formula & symmetry & system & functional & remark & result & experimental value \\
\hline
(11-20)-oriented CdAs$_2$O$_6$ surface & P-31m, trigonal & film thickness 4.9 Å & DFT-PBEsol & - & ionization energy 7.73 eV & - \\
CrCl3 & C2/m & sheet, 2 layers & DFT-HSE06 & - & electron affinity 4.49 eV & - \\
α-SnO & P4/nmm & sheet, 1 layer & optB88-vdW & - & cleavage energy 0.48 J/m2 & - \\
GeSi$_3$ & Pmn2$_1$, orthorhombic & neutral Ge monovacancy, (001)-oriented, in-plane biaxial strain of +1.5%, supercell size 32 atoms & vdW-DF-C09 & doubtful & net spin moment of the cell 0.422 μB; largest spin moment on one atom 0.094 μB & - \\
InBAlAs3 & Imm2 & (100) surface, 7.6 Å film & revPBE+D3(BJ) & - & computed band gap 0.00 eV & - \\
Ta2CAl & R-3m & (11-20) surface, 6.2 Å film & DFT-PBEsol & - & work function 3.83 eV & - \\
SrHfSb2Te2 & P4mm & neutral Hf-on-Sb antisite, 24-atom cell, from the pure elements & DFT-r2SCAN & - & defect formation energy -0.03 eV & - \\
NiFe & Cccm & - & RPBE & - & net moment 1.66 μB/atom & NiFe (alloy, Fm-3m): saturation moment per atom = 1.64 μB (magnetic induction) \\